Relaxed structures from a DFT study of Se on O's site in CeO2 (Fm-3m)

They can include metastable forms and reference structures, such as a clean host or a free molecule. Learned potentials proposed many of the starting structures, and made any amorphous part.

A periodic cell (Ce39O77Se, charge +4), relaxed in r2SCAN:
117
Lattice="-8.1565 5.4377 8.1565 -8.1565 -8.1565 5.4377 8.1565 5.4377 8.1565" pbc="T T T"
O -1.362 -1.368 1.369
Ce -2.71 -0.004 2.73
O 1.492 1.328 3.513
O -4.072 -4.018 4.028
O -1.357 -1.359 4.089
O -4.055 -1.335 4.068
O -4.043 1.364 4.079
O -1.311 1.398 4.091
Ce -5.457 -5.255 5.169
Ce -2.72 -2.716 5.446
Ce -5.433 0.005 5.414
Ce -0.061 -0.056 5.493
Ce -2.74 2.704 5.451
Ce 2.817 2.755 5.522
O -6.96 -3.936 6.614
O 1.365 1.354 6.583
O -9.341 -6.773 6.769
O -4.149 -4.14 6.782
O -4.08 -1.383 6.791
O -1.372 -1.366 6.783
O -6.784 -1.293 6.804
O -1.361 1.334 6.802
O -6.781 1.38 6.806
O -4.081 1.358 6.801
O -6.799 4.077 6.813
O -4.071 4.079 6.822
O -1.355 4.071 6.779
O 1.39 4.078 6.756
O 4.082 4.068 6.828
Se -5.587 -5.706 8.003
Ce -8.426 -5.252 8.132
Ce -5.457 -2.597 8.139
Ce -5.435 2.684 8.145
Ce 0.017 2.716 8.11
Ce -2.668 5.378 8.107
Ce -8.162 0.02 8.16
Ce -2.73 -0.002 8.161
O -6.816 -4.127 9.436
O 1.356 1.365 9.375
O -9.574 -4.024 9.521
O -6.805 -1.363 9.514
O -1.371 -1.36 9.499
O -9.523 -1.337 9.526
O -4.107 -1.333 9.494
O -1.342 1.338 9.508
O -9.511 1.363 9.548
O -6.798 1.399 9.534
O -4.07 1.352 9.521
O -3.995 4.025 9.535
O -1.317 4.059 9.466
O 1.369 4.089 9.475
O 4.09 4.101 9.518
O -3.998 -4.015 9.591
O -6.78 4.159 9.554
Ce -0.025 -0.017 10.844
Ce 2.725 2.785 10.793
Ce -8.143 -2.696 10.877
Ce -2.727 -2.702 10.879
Ce -10.857 -0.005 10.863
Ce -5.445 0.007 10.894
Ce -2.637 2.627 10.864
Ce -8.185 2.685 10.898
Ce 0.001 5.429 10.862
Ce -5.299 4.96 11.03
O 1.359 1.401 12.058
O -9.504 -1.393 12.238
O -6.814 -1.363 12.236
O -4.1 -1.382 12.232
O -1.384 -1.395 12.213
O -1.352 1.32 12.223
O -1.341 4.082 12.196
O 1.373 4.108 12.203
O -1.301 6.816 12.24
O 1.388 6.798 12.236
O -12.219 -1.321 12.294
O -6.819 1.334 12.263
O -4.082 1.278 12.252
O -9.528 1.35 12.263
O -4.003 3.876 12.331
O -6.798 4.017 12.338
O -3.981 6.618 12.328
O 1.325 -1.335 12.441
Ce -0.026 2.782 13.549
Ce -5.441 -2.699 13.592
Ce -8.183 -0.009 13.603
Ce -2.752 -0.016 13.565
Ce -2.68 5.425 13.643
Ce 0.032 8.136 13.601
Ce -5.464 2.62 13.7
O -1.507 1.405 14.946
O -9.693 -1.372 14.962
O -6.844 -1.361 14.953
O -4.032 -1.361 14.96
O -6.841 1.334 14.988
O -4.143 1.344 14.99
O -9.55 1.351 14.999
O -6.835 4.067 15.035
O -4.114 4.083 15.003
O -1.366 4.099 14.964
O -4.076 6.818 14.998
O -1.345 6.799 14.978
O -1.357 9.498 14.964
O -12.794 -1.395 15.092
Ce -0.085 10.772 16.243
Ce -5.444 -0.01 16.344
Ce -2.791 2.774 16.337
Ce -5.446 5.438 16.32
Ce -2.721 8.139 16.336
Ce -10.783 0.03 16.413
Ce -8.156 2.711 16.352
O -9.485 1.348 17.694
O -6.782 1.364 17.699
O -4.101 1.365 17.713
O -4.098 4.085 17.716
O -4.076 6.797 17.672
O -6.801 4.074 17.78
Ce -5.436 2.705 19.062

A periodic cell (Ce39O77Se, charge +1, atomic moments summing to 0.8 μB), relaxed in r2SCAN with forces of up to 0.14 eV/Å left:
117
Lattice="-8.1565 5.4377 8.1565 -8.1565 -8.1565 5.4377 8.1565 5.4377 8.1565" pbc="T T T"
O -1.409 -1.403 1.32
Ce -2.737 0.028 2.708
O -3.989 -3.988 4.007
O 1.355 1.355 3.974
O -4.05 -1.319 4.06
O -1.311 -1.311 4.053
O -4.09 1.385 4.09
O -1.397 1.429 4.122
Ce -5.232 -5.237 5.286
Ce -2.654 -2.655 5.426
Ce -5.427 0.007 5.433
Ce 0.008 0.017 5.421
Ce 2.703 2.713 5.404
Ce -2.774 2.732 5.493
O -4.029 -4.029 6.744
O 1.35 1.359 6.728
Se -6.788 -6.8 6.796
O -6.795 -3.967 6.783
O -6.787 -1.321 6.789
O -4.061 -1.337 6.782
O -1.341 -1.339 6.775
O -6.797 1.362 6.794
O -4.088 1.378 6.818
O -1.371 1.366 6.817
O -6.866 4.048 6.772
O -4.123 4.11 6.844
O -1.383 4.089 6.828
O 1.337 4.075 6.794
O 4.032 4.054 6.753
Ce -5.459 -2.705 8.133
Ce -0.007 2.718 8.145
Ce -8.145 -0.003 8.155
Ce -2.714 -0.004 8.156
Ce -5.459 2.699 8.18
Ce -2.701 5.452 8.178
Ce -8.367 -5.24 8.3
O -6.868 -4.053 9.54
O -4.124 -4.115 9.467
O -6.797 -1.366 9.518
O -4.088 -1.383 9.495
O -1.368 -1.373 9.494
O -9.518 -1.337 9.518
O -6.788 1.316 9.523
O -4.061 1.329 9.53
O -1.341 1.333 9.539
O -9.512 1.354 9.502
O 1.354 1.358 9.475
O -6.795 3.963 9.527
O -1.343 4.059 9.528
O 1.356 4.078 9.502
O 4.06 4.081 9.486
O -9.608 -3.999 9.587
O -4.029 4.022 9.568
Ce -2.772 -2.736 10.817
Ce -10.825 0.008 10.837
Ce 2.718 2.766 10.824
Ce -8.156 -2.678 10.918
Ce -5.428 -0.012 10.878
Ce 0.01 -0.022 10.891
Ce -2.655 2.649 10.888
Ce -8.131 2.704 10.869
Ce 0.011 5.424 10.868
Ce -5.231 5.231 11.023
O -6.797 -1.357 12.24
O -4.089 -1.39 12.221
O -1.396 -1.434 12.191
O -12.199 -1.297 12.202
O -9.5 -1.339 12.242
O -6.768 1.349 12.244
O -9.474 1.387 12.224
O 1.429 1.384 12.18
O -1.317 4.046 12.245
O 1.389 4.084 12.225
O -1.345 6.772 12.227
O 1.361 6.789 12.229
O -4.052 1.314 12.253
O -1.31 1.305 12.259
O -6.729 4.047 12.287
O -3.99 3.982 12.305
O -4.044 6.73 12.266
Ce 0.003 8.11 13.549
Ce -5.45 -2.722 13.579
Ce -8.147 0.011 13.603
Ce -2.736 -0.033 13.604
Ce -5.44 2.667 13.646
Ce 0.026 2.728 13.598
Ce -2.67 5.425 13.632
O -9.499 1.374 14.94
O -1.448 9.433 14.882
O -12.117 -1.365 14.955
O -9.474 -1.362 14.954
O -6.797 -1.362 14.952
O -4.121 -1.361 14.953
O -1.47 -1.364 14.951
O -6.8 1.355 14.968
O -4.098 1.352 14.981
O -1.41 1.397 14.992
O -6.805 4.074 14.993
O -4.09 4.079 14.976
O -1.355 4.077 14.964
O -4.095 6.783 14.952
O -1.361 6.77 14.951
Ce -0.207 10.676 16.172
Ce -10.857 -0.017 16.292
Ce -5.45 -0.002 16.327
Ce -8.164 2.712 16.323
Ce -2.781 2.765 16.326
Ce -5.459 5.435 16.312
Ce -2.78 8.106 16.297
O -9.539 1.344 17.644
O -4.089 6.792 17.649
O -6.819 1.357 17.672
O -4.124 1.378 17.714
O -6.806 4.073 17.738
O -4.093 4.088 17.671
Ce -5.452 2.72 19.063
O -6.798 4.077 20.488

A periodic cell (Ce39O77Se, charge +3, atomic moments summing to 0.9 μB), relaxed in r2SCAN:
117
Lattice="-8.1565 5.4377 8.1565 -8.1565 -8.1565 5.4377 8.1565 5.4377 8.1565" pbc="T T T"
O -1.377 -1.389 1.329
Ce -2.719 -0.016 2.714
O -4.046 -4.015 3.949
O -4.062 -1.337 4.048
O 1.291 1.283 4.032
O -1.343 -1.348 4.052
O -4.091 1.354 4.076
O -1.419 1.393 4.083
Ce -5.386 -5.258 5.09
Ce -2.695 -2.691 5.425
Ce -5.435 -0.01 5.413
Ce -0.016 -0.011 5.457
Ce -2.762 2.706 5.462
Ce 2.733 2.703 5.451
O -6.88 -4.078 6.686
O -4.042 -4.026 6.672
O 1.365 1.352 6.74
O -9.315 -6.804 6.79
O -6.785 -1.375 6.782
O -1.353 -1.359 6.778
O -4.076 -1.346 6.785
O -6.782 1.347 6.799
O -4.089 1.374 6.804
O -1.365 1.352 6.794
O -6.809 4.058 6.801
O -4.086 4.091 6.833
O -1.374 4.079 6.799
O 1.366 4.059 6.756
O 4.063 4.052 6.778
Se -5.542 -5.888 7.765
Ce -5.43 -2.69 8.126
Ce -8.142 -0.004 8.141
Ce -2.725 -0.011 8.146
Ce 0.007 2.706 8.125
Ce -2.673 5.394 8.121
Ce -8.38 -5.336 8.23
Ce -5.435 2.698 8.154
O 1.352 1.357 9.443
O -9.566 -4.056 9.537
O -6.835 -4.085 9.472
O -4.022 -4.058 9.525
O -9.504 -1.357 9.501
O -6.783 -1.353 9.495
O -4.089 -1.366 9.49
O -1.362 -1.363 9.496
O -9.504 1.343 9.508
O -4.073 1.346 9.513
O -1.352 1.337 9.517
O -6.793 1.414 9.519
O -1.345 4.063 9.487
O 1.36 4.085 9.471
O 4.079 4.089 9.484
O -6.8 4.217 9.549
O -4.038 4.039 9.556
Ce -10.83 -0.013 10.82
Ce -0.025 -0.017 10.84
Ce 2.721 2.785 10.774
Ce -8.135 -2.708 10.874
Ce -2.739 -2.722 10.856
Ce -5.431 -0.008 10.875
Ce -2.668 2.65 10.866
Ce -8.187 2.679 10.877
Ce 0.002 5.426 10.861
Ce -5.374 5.053 11.058
O 1.366 1.408 12.096
O -9.497 -1.385 12.226
O -6.795 -1.384 12.221
O -4.083 -1.386 12.222
O -1.376 -1.4 12.211
O -12.199 -1.328 12.214
O -6.799 1.301 12.242
O -4.06 1.286 12.247
O -1.341 1.321 12.238
O -9.505 1.352 12.23
O -1.343 4.061 12.214
O 1.365 4.092 12.202
O -1.328 6.811 12.219
O 1.363 6.788 12.228
O -4.041 3.921 12.305
O -6.797 3.952 12.311
O -4.019 6.651 12.279
Ce -5.432 -2.72 13.563
Ce -8.156 -0.017 13.586
Ce -2.721 -0.024 13.573
Ce -0.009 2.737 13.573
Ce -2.688 5.419 13.618
Ce 0.024 8.126 13.584
Ce -5.444 2.612 13.675
O -9.597 -1.37 14.943
O -6.802 -1.372 14.942
O -4.008 -1.372 14.946
O -1.351 4.073 14.944
O -4.081 6.792 14.941
O -1.346 6.779 14.949
O -1.367 9.489 14.933
O -12.407 -1.315 14.988
O -6.806 1.329 14.975
O -4.101 1.327 14.977
O -9.497 1.353 14.974
O -1.435 1.365 14.979
O -6.802 4.06 15.005
O -4.085 4.062 14.978
Ce -0.086 10.776 16.227
Ce -5.438 -0.025 16.332
Ce -8.142 2.72 16.325
Ce -2.764 2.748 16.317
Ce -5.442 5.434 16.308
Ce -2.735 8.128 16.289
Ce -10.769 0.045 16.354
O -4.073 6.793 17.619
O -9.487 1.354 17.669
O -6.783 1.355 17.686
O -4.101 1.358 17.704
O -4.082 4.072 17.678
O -6.797 4.07 17.758
Ce -5.435 2.699 19.036
O -6.801 4.095 20.563

A periodic cell (Ce39O77Se, charge +6), relaxed in r2SCAN:
117
Lattice="-8.1565 5.4377 8.1565 -8.1565 -8.1565 5.4377 8.1565 5.4377 8.1565" pbc="T T T"
O -1.369 -1.376 1.354
Ce -2.759 -0.04 2.718
O 1.398 1.412 3.252
O -4.018 -4.023 3.917
O -4.107 -1.364 4.074
O -1.391 -1.388 4.088
O -4.089 1.334 4.082
O -1.38 1.341 4.142
Ce -5.34 -5.348 4.967
Ce -2.729 -2.729 5.432
Ce -5.452 -0.038 5.4
Ce -0.092 -0.09 5.52
Ce -2.808 2.683 5.489
Ce 2.793 2.805 5.564
O 1.352 1.367 6.568
O -4.134 -4.133 6.712
O -6.761 -4.889 6.82
O -6.81 -1.591 6.777
O -4.084 -1.372 6.817
O -1.381 -1.378 6.792
O -6.8 1.257 6.791
O -4.113 1.339 6.801
O -1.381 1.324 6.827
O -6.819 4.018 6.808
O -4.091 4.049 6.809
O -1.355 4.049 6.784
O 1.386 4.095 6.772
O 4.081 4.089 6.822
Se -5.625 -5.614 7.957
Ce -8.163 -0.015 8.131
Ce -5.459 2.666 8.14
Ce 0.003 2.709 8.116
Ce -2.641 5.347 8.07
Ce -5.366 -2.577 8.223
Ce -2.722 0.007 8.165
Ce -8.617 -5.334 8.251
O -6.869 -4.115 9.448
O 1.354 1.361 9.414
O -1.358 -1.359 9.517
O -9.493 -1.35 9.463
O -6.767 -1.345 9.502
O -4.076 -1.322 9.522
O -9.502 1.348 9.506
O -1.347 1.341 9.515
O -6.81 1.391 9.516
O -4.08 1.375 9.515
O -6.802 4.138 9.529
O -4.013 4.072 9.513
O -1.325 4.056 9.463
O 1.36 4.092 9.477
O 4.075 4.092 9.512
O -9.668 -4.016 9.57
O -4.017 -4.004 9.568
Ce -10.807 -0.012 10.788
Ce -0.027 -0.022 10.835
Ce -2.665 2.646 10.849
Ce 2.706 2.788 10.768
Ce -0.018 5.436 10.843
Ce -8.134 -2.701 10.864
Ce -2.707 -2.689 10.895
Ce -5.448 0.032 10.899
Ce -8.195 2.689 10.882
Ce -5.34 4.991 10.984
O -12.161 -1.379 12.217
O -9.476 -1.407 12.195
O -4.078 -1.362 12.238
O -1.358 -1.377 12.237
O -6.797 -1.343 12.224
O -9.516 1.331 12.235
O -4.084 1.31 12.248
O -1.359 1.345 12.218
O -6.814 1.368 12.248
O 1.352 1.412 12.168
O -1.361 4.08 12.192
O 1.318 4.098 12.195
O -4.133 6.739 12.174
O -1.366 6.816 12.223
O 1.35 6.781 12.228
O -4.021 3.937 12.303
O -6.819 4.072 12.317
Ce -0.084 2.791 13.494
Ce -5.451 -2.676 13.595
Ce -8.176 -0.002 13.574
Ce -2.761 -0.011 13.562
Ce -2.721 5.457 13.598
Ce 0.018 8.114 13.597
Ce -5.461 2.642 13.678
O -9.738 -1.364 14.935
O -6.881 -1.359 14.941
O -1.379 1.433 14.936
O -1.385 4.118 14.89
O -4.08 6.834 14.921
O -1.363 6.797 14.948
O -4.086 -1.357 14.958
O -1.315 -1.365 14.957
O -13.048 -1.314 14.99
O -6.812 1.341 14.97
O -9.526 1.357 14.982
O -4.088 1.358 14.971
O -6.839 4.071 15.012
O -4.115 4.106 14.967
O -1.353 9.516 14.962
Ce -0.079 10.782 16.248
Ce -5.46 -0.019 16.33
Ce -8.145 2.715 16.343
Ce -2.802 2.788 16.304
Ce -5.446 5.438 16.302
Ce -2.717 8.139 16.316
Ce -10.739 0.076 16.378
O -4.077 6.794 17.602
O -6.811 1.346 17.689
O -4.144 1.345 17.686
O -9.494 1.352 17.689
O -6.794 4.072 17.726
O -4.086 4.078 17.668
Ce -5.453 2.659 19.01
O -6.798 4.05 20.468

A periodic cell (Ce39O77Se, charge +5, atomic moments summing to 0.9 μB), relaxed in r2SCAN:
117
Lattice="-8.1565 5.4377 8.1565 -8.1565 -8.1565 5.4377 8.1565 5.4377 8.1565" pbc="T T T"
O -1.365 -1.368 1.36
Ce -2.721 -0.007 2.723
O 1.433 1.347 3.34
O -4.063 -4.014 3.992
O -1.371 -1.366 4.084
O -4.07 -1.34 4.067
O -4.057 1.357 4.077
O -1.322 1.391 4.095
Ce -5.44 -5.261 5.111
Ce -2.722 -2.719 5.435
Ce -5.441 -0.017 5.406
Ce -0.081 -0.064 5.498
Ce -2.759 2.698 5.452
Ce 2.801 2.8 5.587
O -6.945 -4.165 6.629
O 1.357 1.365 6.568
O -4.108 -4.159 6.764
O -6.799 -1.401 6.793
O -4.089 -1.395 6.794
O -1.377 -1.367 6.781
O -6.788 1.331 6.798
O -4.092 1.344 6.794
O -1.372 1.33 6.806
O -6.805 4.055 6.809
O -4.076 4.068 6.81
O -1.356 4.063 6.777
O 1.386 4.093 6.789
O 4.084 4.09 6.832
Se -5.531 -5.715 8.053
Ce -8.477 -5.253 8.149
Ce -8.165 -0.002 8.147
Ce -5.441 2.664 8.132
Ce 0.003 2.713 8.117
Ce -2.66 5.366 8.084
Ce -5.437 -2.619 8.155
Ce -2.734 -0.005 8.158
O 1.354 1.365 9.37
O -6.825 -4.143 9.475
O -9.6 -4.015 9.528
O -6.797 -1.376 9.504
O -1.371 -1.36 9.499
O -9.518 -1.338 9.505
O -4.103 -1.347 9.495
O -1.346 1.339 9.51
O -9.512 1.358 9.533
O -6.804 1.378 9.523
O -4.074 1.352 9.515
O -4.001 4.033 9.517
O -6.794 4.122 9.535
O -1.323 4.058 9.467
O 1.364 4.095 9.487
O 4.088 4.104 9.513
O -4.019 -4.033 9.566
Ce -10.851 -0.008 10.842
Ce -0.028 -0.02 10.835
Ce 2.722 2.791 10.778
Ce -8.144 -2.696 10.873
Ce -2.725 -2.693 10.877
Ce -5.447 0.01 10.887
Ce -2.64 2.631 10.862
Ce -8.195 2.676 10.888
Ce -0.004 5.421 10.862
Ce -5.331 4.932 10.992
O 1.353 1.412 12.06
O -9.5 -1.399 12.221
O -6.811 -1.353 12.23
O -4.097 -1.37 12.228
O -1.385 -1.396 12.209
O -4.081 1.296 12.245
O -1.349 1.321 12.224
O -1.341 4.072 12.204
O 1.357 4.096 12.21
O -4.082 6.678 12.219
O -1.335 6.812 12.24
O 1.37 6.788 12.233
O -12.212 -1.331 12.28
O -9.528 1.341 12.251
O -6.817 1.345 12.253
O -4.005 3.909 12.319
O -6.814 4.034 12.327
Ce -0.03 2.751 13.547
Ce -5.446 -2.679 13.606
Ce -8.174 -0.007 13.587
Ce -2.759 -0.013 13.559
Ce -2.692 5.432 13.621
Ce 0.033 8.125 13.605
Ce -5.462 2.627 13.69
O -1.222 -1.334 14.923
O -1.496 1.427 14.938
O -1.376 4.106 14.932
O -12.964 -1.379 15.025
O -9.71 -1.367 14.95
O -6.858 -1.357 14.951
O -4.049 -1.354 14.957
O -6.825 1.341 14.98
O -9.516 1.361 14.989
O -4.136 1.353 14.981
O -6.834 4.075 15.023
O -4.112 4.1 14.986
O -4.07 6.827 14.956
O -1.353 6.792 14.965
O -1.357 9.499 14.958
Ce -0.088 10.777 16.238
Ce -5.45 -0.008 16.342
Ce -8.139 2.723 16.346
Ce -2.801 2.783 16.327
Ce -5.446 5.441 16.31
Ce -2.712 8.139 16.331
Ce -10.715 0.071 16.389
O -4.077 6.798 17.642
O -9.479 1.359 17.693
O -6.789 1.359 17.697
O -4.113 1.364 17.702
O -4.1 4.087 17.703
O -6.799 4.076 17.759
Ce -5.441 2.695 19.05
O -6.83 4.092 20.555

A periodic cell (Ce20O39Se, charge +6), relaxed in HSE06:
60
Lattice="-2.7188 5.4377 8.1565 8.1565 5.4377 2.7188 -8.1565 5.4377 -2.7188" pbc="T T T"
O -4.886 6.857 -1.266
Ce -2.611 2.669 -0.074
Se -5.63 7.956 -0.148
Ce -5.335 4.958 0.08
Ce -2.626 8.273 0.122
O -6.754 6.837 0.541
O -1.338 4.191 1.337
O 1.404 9.44 1.341
O 1.444 3.269 1.445
O -3.991 3.962 1.416
O 1.352 6.583 1.37
O -4.141 6.744 1.362
O -1.385 6.889 1.378
O -1.312 9.544 1.357
O -3.994 9.574 1.457
Ce -2.795 5.537 2.739
Ce -2.675 10.866 2.723
Ce -0.439 2.869 2.807
Ce 2.813 5.595 2.771
Ce -0.003 8.112 2.759
Ce -5.387 8.24 2.853
O 4.157 6.786 4.029
O 1.272 4.029 4.06
O -1.518 4.159 4.128
O -4.103 6.841 4.095
O -1.336 6.818 4.107
O 1.434 6.79 4.094
O 6.913 6.824 4.057
O -9.516 9.516 4.071
O -6.77 9.513 4.083
O -4.078 9.515 4.111
O -1.356 9.525 4.087
O 1.359 9.495 4.09
O -4.031 12.215 4.078
O -1.35 12.265 4.134
Ce 0.015 5.41 5.425
Ce -2.705 8.138 5.442
Ce -5.369 10.797 5.378
Ce -0.103 10.871 5.428
Ce 2.816 8.099 5.47
Ce -2.812 13.618 5.479
O 1.283 12.267 6.585
O 1.379 9.573 6.694
O -4.053 6.759 6.78
O 1.438 6.783 6.818
O -6.708 9.503 6.784
O -4.027 9.507 6.773
O 4.013 9.526 6.85
O -1.34 9.594 6.795
O -4.307 12.239 6.831
O -1.498 12.268 6.816
O -1.333 6.799 6.861
Ce 0.111 8.251 7.75
Ce 2.695 10.874 8.139
Ce -2.846 10.983 8.097
Ce -0.031 13.556 8.083
O 1.342 9.493 9.476
O 1.368 12.253 9.451
O 4.084 9.529 9.57
Ce 5.411 10.803 10.788

A periodic cell (Ce20O39Se, charge +5, net moment 1 μB), relaxed in HSE06 with forces of up to 0.13 eV/Å left:
60
Lattice="-2.7188 5.4377 8.1565 8.1565 5.4377 2.7188 -8.1565 5.4377 -2.7188" pbc="T T T"
O -4.821 6.79 -1.247
Ce -2.623 2.63 -0.06
Se -5.553 7.852 -0.074
Ce -0.051 5.461 0.002
Ce -5.335 4.905 0.091
Ce -2.583 8.236 0.117
O -6.727 6.773 0.63
O 1.214 4.059 1.207
O -1.311 9.534 1.335
O 1.396 9.531 1.328
O -4.051 3.907 1.438
O 4.068 4.004 1.36
O -1.474 4.165 1.351
O -4.097 6.685 1.376
O 1.381 6.802 1.39
O -1.351 6.856 1.413
O -3.993 9.533 1.459
Ce -0.306 2.953 2.716
Ce 2.745 5.542 2.712
Ce -2.672 10.882 2.701
Ce -2.791 5.497 2.757
Ce -0.013 8.117 2.759
Ce -5.374 8.255 2.875
O 4.158 6.74 4.01
O 6.991 6.841 4.031
O -9.499 9.513 4.041
O -1.367 9.555 4.021
O 1.322 4.008 4.077
O -1.449 4.164 4.087
O 1.41 6.735 4.122
O -4.102 6.836 4.102
O 1.342 9.439 4.115
O -4.077 9.528 4.132
O -6.762 9.552 4.097
O -4.031 12.205 4.08
O -1.318 12.309 4.088
O -1.34 6.831 4.163
Ce -2.709 8.149 5.444
Ce -5.363 10.815 5.416
Ce -0.093 10.891 5.386
Ce -2.759 13.597 5.442
Ce 0.022 5.447 5.467
Ce 2.769 8.068 5.507
O 1.298 12.284 6.577
O -1.34 9.589 6.662
O 1.348 9.587 6.747
O -4.074 6.735 6.765
O -6.708 9.438 6.793
O -4.023 9.478 6.801
O 4.03 9.512 6.849
O -4.288 12.227 6.825
O -1.458 12.248 6.804
O 1.405 6.835 6.876
O -1.356 6.832 6.955
Ce 0.015 8.361 7.875
Ce 2.71 10.861 8.137
Ce -0.031 13.552 8.082
O 1.357 12.188 9.417
O 4.102 9.5 9.549
Ce 5.414 10.794 10.773

A periodic cell (Ce20O39Se, charge +4), relaxed in HSE06 with forces of up to 0.13 eV/Å left:
60
Lattice="-2.7188 5.4377 8.1565 8.1565 5.4377 2.7188 -8.1565 5.4377 -2.7188" pbc="T T T"
O -4.663 6.772 -1.197
Ce -2.629 2.619 -0.055
Se -5.623 7.875 -0.149
Ce -0.064 5.486 -0.012
Ce -5.32 4.936 0.109
Ce -2.672 8.177 0.12
O -6.666 6.755 0.799
O 1.2 4.288 1.186
O -1.331 9.502 1.326
O 1.387 9.634 1.331
O -4.058 3.878 1.429
O 4.012 4.006 1.362
O -1.48 4.117 1.351
O -1.327 6.84 1.405
O 1.406 6.936 1.395
O -4.002 6.631 1.464
O -3.972 9.531 1.483
Ce -0.267 2.927 2.698
Ce 2.711 5.556 2.679
Ce -0.02 8.141 2.741
Ce -2.679 10.863 2.7
Ce -2.765 5.472 2.772
Ce -5.361 8.194 2.786
O 1.326 4.014 4.024
O 4.152 6.731 3.998
O 7.009 6.818 4.033
O -9.522 9.5 4.037
O -1.367 9.55 4.016
O -1.42 4.131 4.092
O 1.395 6.73 4.12
O -4.117 6.816 4.123
O 1.347 9.428 4.121
O -6.774 9.535 4.057
O -4.088 9.498 4.121
O -4.047 12.183 4.07
O -1.32 12.303 4.079
O -1.342 6.823 4.176
Ce -2.729 8.142 5.441
Ce -5.382 10.791 5.397
Ce -0.081 10.888 5.381
Ce -2.774 13.579 5.438
Ce 0.016 5.436 5.461
Ce 2.752 8.057 5.501
O -1.342 9.564 6.647
O 1.301 12.265 6.58
O -4.089 6.721 6.769
O -6.719 9.422 6.782
O -4.041 9.466 6.79
O 4.032 9.487 6.843
O 1.337 9.562 6.76
O -4.303 12.215 6.804
O -1.448 12.245 6.789
O 1.38 6.822 6.868
O -1.37 6.823 6.984
Ce -0.015 8.345 7.906
Ce 2.7 10.852 8.13
Ce -0.022 13.572 8.075
Ce -2.776 16.199 8.053
O 1.355 12.181 9.405
O 4.056 9.472 9.537

A periodic cell (Ce20O39Se, charge +3, net moment 1 μB), relaxed in HSE06 with forces of up to 0.14 eV/Å left:
60
Lattice="-2.7188 5.4377 8.1565 8.1565 5.4377 2.7188 -8.1565 5.4377 -2.7188" pbc="T T T"
O -4.025 4.044 -1.333
O -4.281 6.862 -1.3
Se -5.562 7.711 -0.389
Ce -2.652 2.655 -0.037
Ce -0.028 5.472 0.004
Ce -2.657 8.192 0.079
Ce -5.38 5.039 0.157
O 1.258 4.186 1.257
O -6.88 6.726 1.314
O -1.349 9.5 1.324
O -4.073 3.925 1.408
O -1.439 4.102 1.385
O -4.029 6.654 1.438
O -1.342 6.827 1.389
O 1.371 6.889 1.364
O -4.025 9.509 1.418
O 1.377 9.671 1.358
Ce 2.726 5.469 2.684
Ce -5.445 8.148 2.726
Ce -0.02 8.129 2.735
Ce -2.712 10.84 2.704
Ce -0.248 2.866 2.782
Ce -2.762 5.466 2.761
O 4.171 6.735 4.049
O -1.37 9.55 4.01
O 1.3 4.046 4.075
O -1.412 4.124 4.103
O 1.408 6.717 4.073
O -4.1 6.815 4.089
O 7.025 6.811 4.051
O 1.362 9.377 4.081
O -9.523 9.523 4.058
O -6.785 9.542 4.079
O -4.099 9.492 4.102
O -4.097 12.17 4.089
O -1.435 12.307 4.065
O -1.346 6.824 4.153
Ce -2.745 8.159 5.416
Ce -5.395 10.803 5.404
Ce -0.048 10.958 5.353
Ce 0.025 5.439 5.453
Ce 2.77 8.043 5.465
Ce -2.784 13.583 5.458
O -1.358 9.584 6.663
O 1.356 9.589 6.685
O -4.092 6.758 6.769
O 1.372 6.83 6.791
O -4.052 9.487 6.793
O 4.048 9.484 6.83
O -4.201 12.218 6.816
O -1.418 12.262 6.791
O 1.324 12.286 6.754
O -1.366 6.843 6.959
Ce 0.03 8.369 7.805
Ce 2.697 10.897 8.135
Ce -0.011 13.59 8.121
O 1.377 9.581 9.408
O 4.079 9.49 9.544
O 1.347 12.248 9.497
Ce 5.382 10.792 10.774

A periodic cell (Ce20O39Se, charge +2), relaxed in HSE06 with forces of up to 0.11 eV/Å left:
60
Lattice="-2.7188 5.4377 8.1565 8.1565 5.4377 2.7188 -8.1565 5.4377 -2.7188" pbc="T T T"
O -4.198 6.836 -1.396
O -4.033 4.027 -1.329
Se -5.582 7.582 -0.515
Ce -2.663 2.647 -0.031
Ce -0.036 5.477 0
Ce -2.682 8.182 0.059
Ce -5.379 5.056 0.171
O 1.225 4.244 1.252
O -1.373 9.496 1.319
O -4.068 3.907 1.416
O -1.444 4.083 1.395
O -6.967 6.733 1.416
O -1.346 6.823 1.384
O 4.062 6.814 1.361
O 1.37 6.908 1.356
O -4.056 9.471 1.385
O 1.362 9.673 1.362
O -4.017 6.634 1.469
Ce 2.717 5.433 2.667
Ce -5.465 8.125 2.707
Ce -0.018 8.13 2.722
Ce -2.724 10.825 2.705
Ce -0.226 2.848 2.795
Ce -2.756 5.455 2.765
O -1.382 9.54 4.004
O -1.48 12.306 4.046
O 1.305 4.041 4.075
O -1.397 4.112 4.105
O 1.403 6.704 4.051
O 4.174 6.707 4.061
O -4.096 6.811 4.097
O -1.345 6.82 4.148
O 7.03 6.805 4.056
O 1.358 9.363 4.079
O -9.52 9.53 4.063
O -6.791 9.545 4.079
O -4.106 9.488 4.085
O -4.122 12.162 4.094
Ce 2.764 8.035 5.448
Ce -2.752 8.162 5.413
Ce -5.415 10.802 5.409
Ce -0.058 10.957 5.364
Ce 0.021 5.44 5.45
Ce -2.787 13.581 5.461
O 1.36 6.826 6.745
O -1.373 9.577 6.665
O 1.367 9.585 6.681
O -4.088 6.76 6.779
O -4.068 9.484 6.788
O 4.059 9.474 6.833
O -4.188 12.22 6.809
O -1.414 12.27 6.786
O 1.335 12.291 6.8
O -1.368 6.843 6.944
Ce 0.037 8.376 7.826
Ce 2.7 10.903 8.138
Ce -0.007 13.591 8.137
O 1.418 9.623 9.398
O 4.094 9.489 9.55
Ce 5.396 10.798 10.788
